[r2SCAN+rVV10] Rh3 Sc1 (Pm-3m, no. 221), (311) face, 4.7-Å-thick slab: DOS within ~0.2 eV of EF = 1.558 states/eV per atom
[GGA-PBEsol] B1 Fe1 (Cmcm, no. 63): DOS within ~0.2 eV of EF = 0.803 states/eV per atom, average electron speed at the Fermi level = 2.489 10⁵ m/s, electron spin polarization in an energy window around EF = -55.85 %, largest atomic spin magnetic moment = 1.169 μB; vs experiment: B1 Fe1 (Pnma): ordered moment 1.1 μB (for Fe, 4 K, magnetisation)